Computed values

According to DFT (PBEsol), the (100) facet of rutile titanium dioxide (9.2 Å film) has an ionization energy of 7.71 eV. As measured, TiO2 (P42/mnm) has an ionisation energy of 8 eV ((110) face).

At the DFT (PBEsol) level, the (100) facet of Hg₂Cd₃Se₅ (space group I4̄m2) (4.3 Å film) shows an ionization energy of 5.54 eV.

At the DFT (PBE) level, the (112̄0) facet of Al₂CO (aluminum monoxycarbide) (space group P6̄m2) (8.7 Å film) shows an ionization energy of 5.10 eV.

At the HSE06@PBE level, an atomically thin sheet of matlockite-type bismuth oxide iodide (3 layers) shows an ionization energy of 6.83 eV.